CsMnBr₃ (space group P6₃/mmc, no. 194), +2% biaxial strain in the (0001) plane by HISS (remark: not the ground state) → electron band mass 1.01 m0
PdCu₈ (space group I4/mmm, no. 139), +2.4% uniaxial strain along [001] by MEAM (force field) → E_strain 1.642 meV atom⁻¹, uniaxial stress (tension positive) 1.904 GPa
PdAu₄Ag₃ (space group I4/mmm, no. 139), +1.2% biaxial strain in the (001) plane by PBEsol → density of states within about 0.2 eV of the Fermi energy 0.307 states/eV per atom, E_strain 1.380 meV atom⁻¹, half-trace of the in-plane stress tensor (compression negative) 1.051 GPa
ZrSn3S7Te (space group P3m1), on the lattice of TiSn3S7Te by HSE06 → calculated E_gap 0.00 eV
WAlO₄ (space group Cmmm, no. 65) by PBEsol → density of states within about 0.4 eV of the Fermi energy 0.180 states/eV per atom, energy per atom referenced to the P21/c atomic arrangement -89.70 meV atom⁻¹
MnGeSe4 (space group C2/m), spins alternating (001) planes by LDA (remark: doubtful: it includes the strain energy of another functional's geometry) → total energy relative to the ferromagnetically initialized calculation 45.35 meV per Mn atom
TaW2Sn (space group Ama2) by N12 → V/N 17.0 Å3/atom
Mg₂BeCd₃Se₆ (space group P3m1, no. 156) by PET-OMat-S (machine-learned potential) → V/N 26.8 Å3/atom
YSi₂ (space group Fm3̄m, no. 225) by r2SCAN → V/N 24.0 Å3/atom [measured: YSi2 (P6/mmm): volume = 17.71 Å³/atom (diffraction)]
TlHF₂ (space group R3̄m, no. 166) by HSE06 → bulk modulus K 21 GPa
KSrBi (space group P4/nmm) by HSE06 → E_form -0.77 eV atom⁻¹
PrGaO₃ (space group Pm3̄m, no. 221) by PBEsol → V/N 11.3 Å3/atom